wurtzite AlP, -1.2% equibiaxial strain in (11-20) by GW (G0W0@LDA) → calculated band-gap energy 2.52 eV; vs lab value: unstrained AlP (zinc blende, F-43m): band gap 2.43 eV (298 K)
ordered PbS0.875Se0.125 (space group P2/m, no. 10) by DFT-HSE06 → calculated band-gap energy 0.89 eV
Pb3Hg3S2Se4 (space group P4mm, no. 99) by DFT-PBEsol → calculated band-gap energy 0.00 eV
ordered In0.5Ga0.5P (space group Pmn21, no. 31) by HSE06@PBE → calculated band-gap energy 1.78 eV; vs lab value: In0.5Ga0.5P (phase not stated): band gap 1.83 eV (p-type layer in tandem cell)
WSeTe, two-dimensional crystal by DFT-HSE06 → calculated band-gap energy 1.78 eV
ordered Sn0.5Si0.5O2 (space group Cmmm, no. 65), -1% equibiaxial strain in (010) by GW (G0W0@LDA) → calculated band-gap energy 4.60 eV
NaLiNb2O6 (space group R3) by GW (G0W0@PBE) → calculated band-gap energy 4.62 eV
MgSnCSe (space group R3m) by DFT (LDA) → calculated band-gap energy 0.00 eV
SbTiNbO6 (space group P-1, no. 2), -0.5% equibiaxial strain in (001) by DFT-PBEsol → calculated band-gap energy 2.31 eV
lead hafnium molybdenum oxide PbHfMoO6 (space group F-43m, no. 216) by DFT-PBEsol → calculated band-gap energy 1.33 eV
InGaS3 (space group R3c), +0.8% biaxial strain in the (0001) plane by HSE06@PBE (remark: doubtful: the step to a band edge, which was taken from another method's bands, may not hold here) → calculated band-gap energy 0.87 eV; vs lab value: unstrained InGaS3 (P61): band gap 2.73 eV (imaging spectroscopic ellipsometry)
indium sodium oxide InNaO (space group P-42m, no. 111) by DFT (LDA) → calculated band-gap energy 0.00 eV